Ba2InSbSe5 [Cmc21, orthorhombic], -1.5% biaxial strain in the (001) plane by PBE+D3 -> calculated direct band gap 1.402 eV
gold bromide AuBr [P42/ncm, tetragonal], -2.25% uniaxial strain along [100], other dimensions held by PBE+D3(BJ) -> electron effective mass 0.67 m_0
KTaO3 [Pm-3m], at 4 GPa by PBEsol -> atomic volume 12.4 A^3/atom [experiment: KTaO3 (Pm-3m) at ambient pressure: volume = 12.69 Å³/atom (298 K, diffraction)]
scandium aluminum nitride ScAl3N4 [Cm, monoclinic] by SCAN (remark: doubtful) -> hole eff. mass (directional harmonic avg.) 3.095 m_0